Computed values

[DFT (PBEsol)] MnFeGa2 in P4/mmm: density of states within about 0.4 eV of the Fermi level = 0.724 states/eV per atom, spin polarisation near the Fermi level = -53.22 %, largest spin moment on one atom = 2.467 μB
[mBJ] KRbH2F4 in I422: mean electron mass = 0.64 m_e
[DFT (PBEsol)] CrRu2Ga in Fm-3m: density of states within about 0.2 eV of the Fermi level = 0.859 states/eV per atom, mean Fermi velocity = 1.871 10⁵ m/s, spin polarisation near the Fermi level = 86.32 %, largest spin moment on one atom = 1.357 μB
[MACE-MPA-0 (machine-learned potential)] LiYSTe in P3m1: lowest optical phonon at the zone centre (negative if imaginary) = 91.12 cm⁻¹
[r2SCAN meta-GGA] hexagonal TiB2: energy of formation = -1.12 eV/atom; vs observed: formation enthalpy = -323.9 kJ/mol
[DFT (PBEsol)] Ca2AlIn3O8 in Pm (remark: doubtful: the cell and its end members may not have kept one structure): energy of mixing from CaAl2O4 and CaIn2O4 in the P21/m structure = 34.28 meV/atom
[vdW-DF-cx] SrCa2F6 in P-31m (remark: without LO-TO splitting): top optical phonon = 400 cm-1
[PBE0-1/3] Na2InGaSe4 in I-4, under an applied pressure of 0.5 GPa: volume = 27.9 Å³/atom
[WC] Pt3Sb in P6_3/mmc: density of states within about 0.2 eV of the Fermi level = 0.768 states/eV per atom
[DFT (PBEsol)] SrMgPtGe2 in I-4m2, +2.25% equibiaxial strain in (001): volume = 20.6 Å³/atom
[DFT (PBEsol)] BaInAs in P3m1: lowest optical phonon at the zone centre (negative if imaginary) = 91.96 cm⁻¹
[SCAN+rVV10] YInCu2O4 in P2/m (remark: doubtful: it includes the strain energy of another functional's geometry): energy of mixing from YCuO2 and InCuO2 in the R-3m structure = 27.84 meV/atom
[r²SCAN-L] Sr2GaAl in R3m: density of states within about 0.2 eV of the Fermi level = 0.511 states/eV per atom
[DFT-LDA] TlHBr in Immm (remark: doubtful: it includes the strain energy of another functional's geometry): energy of formation = -0.61 eV/atom
[HSE06 hybrid DFT] Ga3N2As in P3m1, +2% equibiaxial strain in (10-10): volume = 15.1 Å³/atom
[HSE06 hybrid DFT] Pt2Fe5Pd in I4/mmm (remark: doubtful: it relaxed to a cell whose proportions differ from the given one's by over 8%): calculated band gap = 0.00 eV
[r2SCAN meta-GGA] Y2ZnSi2 in Immm: density of states within about 0.2 eV of the Fermi level = 0.626 states/eV per atom, Drude plasma energy (mean over directions) = 4.201 eV, resistivity times mean free path, ρλ (mean over directions) = 13.56 10⁻¹⁶ Ω m²
[PET-OMat-S (machine-learned potential)] CdSnSeTe in R-3m: volume = 28.3 Å³/atom
[HISS+SOC] AgHg2GaS4 in I-42m, +2% biaxial strain in the (001) plane (remark: without LO-TO splitting): top optical phonon = 351 cm-1
[r²SCAN-L] orthorhombic WB: density of states within about 0.2 eV of the Fermi level = 0.397 states/eV per atom, mean Fermi velocity = 6.615 10⁵ m/s
[LAK] CsBe4P2As in P4/mmm: hole mass (harmonic mean over directions) = 0.323 m_e
[r2SCAN meta-GGA] Mg2CdSn2Te5 in R3m: volume = 38.1 Å³/atom
[DD-r²SCANH+SOC] Rb2ThBr2I4 in C2/m, in the unit cell of Cs2ThBr2I4: calculated smallest direct gap = 5.437 eV
[HSE06 hybrid DFT] Zn2SbTe in Amm2, in the unit cell of Cu2SbTe: density of states within about 0.2 eV of the Fermi level = 0.396 states/eV per atom, mean Fermi velocity = 6.762 10⁵ m/s